First-principles data

[optB88-vdW] tetragonal SnSrBr4 (space group P4/nmm, no. 129): effective mass of electrons = 0.52 m₀
[r²SCAN] Mg2SnSiN4 (space group I-4): lowest optical-branch frequency at the BZ center (negative for an imaginary mode) = 235.5 cm⁻¹, mean electronic dielectric constant ε∞ = 4.807, direction-averaged n(0) = 2.193, linear birefringence (e-ray index minus o-ray index) = 0.083
[PET-OMAD-S (machine-learned potential)] cubic antimony (space group Pm-3m, no. 221), at 1 gigapascals: mean atomic volume = 28 Å^3/atom [measured: Sb (Pm-3m) at ambient pressure: volume 31.55 Å³/atom (diffraction)]
[PET-OMAD-S (machine-learned potential)] orthorhombic GaInSe2 (space group I222, no. 23): mean atomic volume = 24 Å^3/atom